Zn3LaSi (I4mm) by HSE06 → density of states within about 0.2 eV of the Fermi level 0.184 states/eV per atom
W2VN3 (R32) by PBEsol (remark: without LO-TO splitting) → highest zone-center phonon frequency 613 cm-1
dicalcium cuprate (Immm), -1% uniaxial strain along [100] by HSE06 → volume 12.4 Å³/atom; vs expt.: unstrained Ca2CuO3 (Immm): volume = 12.56 Å³/atom (diffraction)
AgPt6Sb (Fm-3m) by HSE06 → formation energy -0.21 eV/atom
SnCuAuMg (F-43m) by HSE03 → volume 18.0 Å³/atom
InGa2Ca2 (Immm) by PET-MAD-S 1.6 (machine-learned potential) → volume 25.0 Å³/atom
RhClIBr (C2) by r²SCAN+D3(BJ)-ATM → calculated band gap 1.29 eV
K2ThBr6 (P-31m) by PET-OMat-S+D3(BJ) (machine-learned potential) → shear modulus (Hill average) 3.51 GPa, Young's modulus (Hill average) 9.29 GPa, elastic constant C11 19.52 GPa, elastic constant C12 7.85 GPa, elastic constant C13 3.78 GPa, elastic constant C33 12.28 GPa
Si5C (P-6m2) by HISS → calculated band gap 0.00 eV
NbSrNO2 (I4cm), +0.5% uniaxial strain along [110] by r²SCAN → volume 13.4 Å³/atom
ZnAu4La (F-43m) by HSE06 → density of states within about 0.2 eV of the Fermi level 0.489 states/eV per atom
NbAgSe3 (Cmcm) by PET-OMat-S (machine-learned potential) → volume 21.7 Å³/atom
Cd2Zn3Se2Te3 (R3m) by Stillinger-Weber (force field) → elastic constant C44 24.43 GPa, Poisson's ratio (Hill average) 0.305, longitudinal speed of sound in a polycrystal 3.928 km/s, transverse speed of sound in a polycrystal 2.082 km/s, elastic Debye temperature 228.0 K
WO2 (Fm-3m) by r²SCAN → lattice constant a 4.904 Å, density 12.16 g/cm³, mean distance to the nearest neighbour 2.123 Å, mean distance from W to its 8 nearest neighbours 2.123 Å; vs expt.: WO2 (MoO2 type, monoclinic, P21/c): density = 10.82 g/cm³ (X-ray)
RhNaTe2 (P-3m1) by PBEsol (remark: without LO-TO splitting) → highest zone-center phonon frequency 206 cm-1
Bi2CoO6 (P-31m), +2.4% uniaxial strain along [0001], other dimensions held by r²SCAN → lowest optical phonon at the zone centre (negative if imaginary) 37.78 cm⁻¹
pyrite-type tin dioxide, -0.5% uniaxial strain along [111] by r²SCAN → lowest optical phonon at the zone centre (negative if imaginary) 107.4 cm⁻¹
Li2Ca2SbBi (P-6m2) by optB88-vdW → bulk modulus 36 GPa
In2AuTi (P4/mmm) by r²SCAN+SOC → formation energy -0.29 eV/atom
Pb4MgSe2Te3 (R3m) by HISS → mean electron effective mass 0.57 m_e
Ga3NPAs (P3m1), at 10 GPa by HSE06 → density of states within about 0.2 eV of the Fermi level 0.052 states/eV per atom
LiK3Cs2F6 (C2) by LDA → formation energy -3.10 eV/atom
Sn2CSi (C2) by PBEsol → mean distance from the C site to its 4 nearest neighbours 1.999 Å
Ga3Al3Te2SeS3 (P31m) by MACE-MPA-0+D3(BJ) (machine-learned potential) → shear modulus (Hill average) 11.39 GPa, Young's modulus (Hill average) 28.63 GPa, highest zone-centre vibration of the computed cell 383.8 cm⁻¹, energy of mixing from GaAlTeS and GaAlSeS in the P3m1 structure 0.659 meV/atom, Poisson's ratio (Hill average) 0.257
NiPt3Ti4Ge4 (R3m) by PET-OMat-S (machine-learned potential) → bulk modulus 148 GPa
WNbTa4 (C2/m), +1.6% biaxial strain in the (010) plane by r²SCAN (remark: without LO-TO splitting) → highest zone-center phonon frequency 202 cm-1
rock-salt ScSe (Fm-3m), +1% biaxial strain in the (001) plane by HSE06 (remark: without LO-TO splitting) → highest zone-center phonon frequency 252 cm-1
strontium aluminum niobate (Fm-3m), -1% biaxial strain in the (001) plane by r²SCAN → volume 11.7 Å³/atom
Hg2Cd2Mg2TeS5 (C2), -1.5% uniaxial strain along [010] by r²SCAN → energy relative to the unstrained cell 0.421 meV/atom, uniaxial stress, positive in tension -0.333 GPa
sulfuric acid (C2/c), at 6 GPa by DD-r²SCANH → calculated band gap 11.38 eV
WHfSi (Ima2) by AM05 → calculated band gap 0.00 eV
GaAlMg3O6 (R3m) by MACE-MPA-0 (machine-learned potential) → lowest optical phonon at the zone centre (negative if imaginary) 77.89 cm⁻¹